First-principles data

InGaAs2 (space group P3m1), -0.75% biaxial strain in the (11-20) plane by DFT-PBEsol => average volume per atom 25.3 Å^3/atom
InN2Sc (space group R-3m) by GW (G₀W₀@PBE) => computed energy band gap 2.97 eV
GeSi2 (space group I-4m2), -1% uniaxial strain along [001] by DFT-PBEsol => conduction-band effective mass 0.26 m_0
Hf2O8TiZr (space group C222), biaxially strained by +4.5% in the (001) plane by DFT-PBEsol => average in-plane stress (σ_xx + σ_yy)/2 (tensile > 0) 8.138 GPa
AuPt (space group P4/mmm), biaxially strained by +0.5% in the (110) plane by r²SCAN+rVV10 => DOS near E_F (about ±0.2 eV) 0.718 states/eV per atom, avg. Fermi velocity v_F 5.398 10⁵ m/s, strain-induced change in total energy 0.343 meV per atom, average in-plane stress (σ_xx + σ_yy)/2 (tensile > 0) 0.591 GPa
AsGaPSb (space group Pmm2) by PET-MAD-S 1.6 (machine-learned potential) => average volume per atom 26.3 Å^3/atom
GeSiTaZr (space group Pmm2) by DFT-PBE => average volume per atom 17.6 Å^3/atom
YAlN2 (space group Pmmn) by DFT-PBE => harmonic mean of the directional hole effective masses 0.423 m_0
tetragonal scheelite BiO4V (space group I41/a), +0.75% strain applied along the [110] axis by DFT-PBEsol => strain-induced change in total energy 0.289 meV per atom, stress along the uniaxial loading direction (positive for tension) 1.140 GPa
NdO6PbTaZn (space group F-43m) by B3LYP => maximum atom-resolved spin moment 2.930 Bohr magnetons
Co2Na2Nb4O13 (space group C2/m) by DFT (r2SCAN) => total magnetic moment per atom 0.29 μ_B/atom
HfSi7C8 (space group P3m1) by DFT (LDA) (remark: without LO-TO splitting) => top zone-centre optical mode 925 cm⁻¹
C2SiTi (space group P3m1) by GLLB-SC (remark: doubtful) => harmonic mean of the directional hole effective masses 0.605 m_0
Sn2GeSi (space group P-4m2) by PET-MAD-S 1.6 (machine-learned potential) => lowest zone-centre optic mode frequency (negative when imaginary) 54.94 cm⁻¹
O6Sr2TiZr (space group P4/mmm) by rigid-ion Morse (force field) => average volume per atom 13.3 Å^3/atom
BiSb (space group P63/mmc) by TPSS => enthalpy of formation 0.08 eV per atom
LiAlO2 (space group P41212) by DFT-PBEsol => computed min. direct gap 4.628 eV
Lu3Pt2CoBi3 (space group Imm2) by DFT-PBEsol => DOS near E_F (about ±0.2 eV) 0.517 states/eV per atom
HfPtSe4, nanosheet by HSEsol => valence band maximum below the vacuum level 6.06 eV
Co6NbTi (space group P4/mmm), -1% strain applied along the [001] axis by DFT-PBEsol => DOS near E_F (about ±0.2 eV) 1.095 states/eV per atom, strain-induced change in total energy 0.893 meV per atom, stress along the uniaxial loading direction (positive for tension) -2.274 GPa
GaAlTe2, sheet by DFT-PBEsol (remark: doubtful) => valence band maximum below the vacuum level 5.54 eV
Mo3W4 (space group Fmm2) by rSCAN => DOS near E_F (about ±0.2 eV) 0.467 states/eV per atom
GeNiPd (space group P4/nmm) by SevenNet-l3i5 (machine-learned potential) => average volume per atom 13.9 Å^3/atom
PbSn2SSe2 (space group P-3m1), -3.6% biaxial strain in the (11-20) plane by PET-OMat-S (machine-learned potential) => average volume per atom 26.4 Å^3/atom
PbSi4C5 (space group R3m), +2.4% biaxial strain in the (0001) plane by DFT-PBE => lattice strain perpendicular to the (0001) planes -0.529 %
CsGeI2Br (space group Fmmm) by DFT-PBE => enthalpy of formation -0.98 eV per atom
monoclinic O3W (space group P21/c) by DFT-PBE => lattice parameter a 7.740 Å, length of lattice vector b 7.552 Å, length of lattice vector c 7.858 Å, mass density 6.705 g cm⁻³, average nearest-neighbor distance 1.820 Å, conventional unit-cell parameter β 90.01 degrees; vs lab value: a = 7.297, b = 7.528, c = 7.68 Å (monoclinic, powder, P21/n setting, XRD Rietveld refinement, on the paper's own axes), density = 7.16 g/cm³
beta-GaLiO2 by GLLB-SC => conduction-band effective mass 0.46 m_0
LuTe3, sheet by PET-OMat-S (machine-learned potential) (remark: without LO-TO splitting) => top zone-centre optical mode 136 cm⁻¹
CaF2 (space group Fm-3m) by DFT (LDA) => enthalpy of formation -4.22 eV per atom; vs lab value: formation enthalpy = -290.2 kcal/mol (298 K)
S4Se4Sn3Ti (space group P3m1), +1% strain applied along the [0001] axis by DFT (LDA) (remark: doubtful: the gap is so narrow that the bands may be crossed or inverted) => computed min. direct gap 0.246 eV
MgO2Zn (space group P3m1) by PBEsol+U => energy relative to the Pmm2 phase -21.36 meV per atom